First-principles data

Formula, Space group, System, Functional, Result, measured
PbInCl7, #12, -, r2SCAN+rVV10, calculated density 3.83 g cm⁻³; energy above the convex hull of competing phases 65 meV per atom; cohesive energy 2.78 eV atom⁻¹, -
K3BrCl2, #139, -, r2SCAN+rVV10, cell volume per atom 31.9 A^3/atom, -
monoclinic ScOF, P21/c, -, r2SCAN meta-GGA, calculated density 3.87 g cm⁻³; energy above the convex hull of competing phases -28 meV per atom; cohesive energy 6.66 eV atom⁻¹, -
Rb2ZnO2, #72, -, r2SCAN meta-GGA, cell volume per atom 18.8 A^3/atom, Rb2ZnO2 (P21/c): volume 21.15 Å³/atom (diffraction)
ThTcRuP2, #129, -, r2SCAN meta-GGA, calculated density 9.72 g cm⁻³; energy above the convex hull of competing phases 45 meV per atom; cohesive energy 6.07 eV atom⁻¹; DOS at the Fermi level 0.56 per eV per atom, -
Ga3AlO6, Pna21, -, r2SCAN meta-GGA, formation energy from the elements -2.37 eV atom⁻¹, -
YCBr, #12, -, r2SCAN+rVV10, calculated density 4.67 g cm⁻³; energy above the convex hull of competing phases -9 meV per atom; cohesive energy 5.82 eV atom⁻¹; DOS at the Fermi level 0.24 per eV per atom, -
cubic perovskite CsCdBr3, Pm-3m, -, HSE06 hybrid DFT, calculated energy band gap 1.94 eV, CsCdBr3 (P63/mmc): optical gap 4.1 eV (experimental value quoted from earlier work)
CAN-SiGeO4 with 12 bridging CF2 groups, -, -, PBE-D4, bulk modulus under uniform strain 35.8 GPa; static dielectric constant 3.91; calculated density 2.57 g cm⁻³, -
H on the Si face of 3C-SiC(111) at +1% strain, -, -, DFT (PBEsol), E_grafting 0.000 eV per site, -
Ba3Nb8O13, I4/mmm, -, r2SCAN+rVV10, formation energy from the elements -2.74 eV atom⁻¹, -
Ca2IrTaO6, #148, -, r2SCAN meta-GGA, formation energy from the elements -2.65 eV atom⁻¹, -
thorium nitride chloride (ThNCl), #129, -, HSE06 hybrid DFT, calculated min. direct gap 4.08 eV; calculated density 8.05 g cm⁻³; energy above the convex hull of competing phases -299 meV per atom, -
CaY2Cu3Si3, P-6m2, -, r2SCAN meta-GGA, calculated density 4.75 g cm⁻³; cohesive energy 4.65 eV atom⁻¹; DOS at the Fermi level 0.296 per eV per atom, -
ZrPdSb, #62, (210) surface plane, "PET-MAD, on a structure that it relaxed and DFT didn't", C adsorption energy from a machine-learned potential (structure relaxed with the same potential) 2.06 eV; CO adsorption energy from relaxation with a machine-learned potential -1.36 eV; difference in adsorption energies (C minus CO) from geometry optimisation with a machine-learned force field 3.42 eV, -
ThTeI2, C2/m, (100) surface, r2SCAN+rVV10, depth of the valence band maximum below the vacuum level in semilocal DFT 5.39 eV; electron affinity (semilocal DFT) 4.14 eV, -
ditungsten boride (W2B), #140, (310) surface plane, DFT (PBE), E_vac − EF 4.64 eV, -
CeCo2Si2, #139, -, r2SCAN meta-GGA, calculated density 6.84 g cm⁻³; energy above the convex hull of competing phases -75 meV per atom; cohesive energy 5.25 eV atom⁻¹; DOS at the Fermi level 0.86 per eV per atom, -
"Si: the Si(001) surface with 4 Cl and 2 Si added, structure 27499b", -, -, r2SCAN meta-GGA, energy referenced to the starting point -0.84 eV, -
Tl3AlSe4, #121, -, r2SCAN+rVV10, calculated density 7.29 g cm⁻³; energy above the convex hull of competing phases 6 meV per atom; cohesive energy 3.32 eV atom⁻¹, -
Ba2(BH4)P, #160, -, r2SCAN meta-GGA, cell volume per atom 18.7 A^3/atom, -
CaPdAs, #62, -, r2SCAN meta-GGA, total magnetic moment per atom 0.00 μ_B/atom, -
strontium hydride iodide (SrHI), #129, -, "an estimate of Eu²⁺'s light (r2SCAN+U ΔSCF and a learned potential's force constants, scaled to measurement)", estimated Eu²⁺ 5d–4f emission energy 2.27 eV, -
BeInF5, #2, -, r2SCAN+rVV10, calculated density 3.85 g cm⁻³; energy above the convex hull of competing phases 26 meV per atom; cohesive energy 4.67 eV atom⁻¹, -